First-principles data

D019 MoCo₃; DFT-r2SCAN; ΔH_f: 0.10 eV per atom [experimental value: formation enthalpy = -21.2 kJ/mol (298 K, solid-electrolyte emf data)]
F6 Li1 Nb1 Rb1 (space group P-31c); DFT-r2SCAN; mean Bader charge on rubidium atoms: 0.94 e; mean Bader charge on lithium atoms: 0.92 e; mean Bader charge on niobium atoms: 2.71 e; mean Bader charge on fluorine atoms: -0.76 e
C2H4F2O6Pb2S2 (space group C2/c); r²SCAN shifted to the HSE06 gap + spin-orbit coupling; long-wavelength index of refraction: 1.81; high-frequency relative permittivity: 3.27; n(589 nm): 1.84; birefringence in the long-wavelength limit: 0.018; refractive-index anisotropy at 589 nm: 0.018; ν_d: 38
At1 Bi2 Gd1 O4 (space group P4/mmm); DFT-HSE06; theoretical electronic band gap: 1.20 eV
Cl7 Mn2 Rb3 (space group I4/mmm); r²SCAN+U+rVV10; EFG tensor eigenvalue V_zz for Mn: -0.88 ×10²¹ V/m²; asymmetry parameter η of the Mn EFG tensor: 0.00; magnitude of e²qQ/h at the Mn site: 6.99 MHz; highest pure quadrupole resonance frequency of manganese: 2.10 MHz
C₁₄H₁₁DyN₂O₁₁ (space group P-1); r²SCAN+rVV10; electron effective mass m_n* (density of states): 5.5 m₀; effective density of states for electrons at T = 300 K: 3.3e+20 cm⁻³; CB1–CB2 separation: 0.14 eV; hole effective mass m_p*: 45 m₀; hole DOS effective mass: 16 m₀; valence band effective density of states N_v at 300 K: 1.6e+21 cm⁻³
K1 Pu1 Se4 (space group P4/nbm); r²SCAN+rVV10; EFG tensor eigenvalue V_zz for K: -0.82 ×10²¹ V/m²; asymmetry parameter η of the K EFG tensor: 0.02; magnitude of e²qQ/h at the K site: 1.20 MHz; highest pure quadrupole resonance frequency of potassium: 0.599 MHz; EFG tensor eigenvalue V_zz for Se: 53.8 ×10²¹ V/m²; asymmetry parameter η of the Se EFG tensor: 0.14
RaSrBr4 (space group R-3m); DFT-HSE06; theoretical smallest direct gap: 5.64 eV; theoretical E_g (with SOC): 5.28 eV; theoretical smallest direct gap including spin–orbit coupling (SOC): 5.45 eV
Ag2 Br6 I1 Rb1 (space group P1); r²SCAN+rVV10; ΔH_f: -0.55 eV per atom
B2 Er1 Rh3 (space group P6/mmm); DFT-r2SCAN; ΔH_f: -0.79 eV per atom
CoC₆N₆H₃ (hexacyanocobaltic acid) (space group P-31m); r²SCAN shifted to the HSE06 gap; long-wavelength index of refraction: 1.69; high-frequency relative permittivity: 2.87; n(589 nm): 1.71; birefringence in the long-wavelength limit: 0.057; refractive-index anisotropy at 589 nm: 0.059; ν_d: 50
Ba1 Rh4 Sn6 (space group I-42m); DFT-r2SCAN; ε″ (interband, 0.5 eV): 21; ε″ (interband, 0.75 eV): 14; ε″ (interband, 1 eV): 13; ε″ (interband, 1.25 eV): 12; ε″ (interband, 1.5 eV): 18; ε″ (interband, 2 eV): 24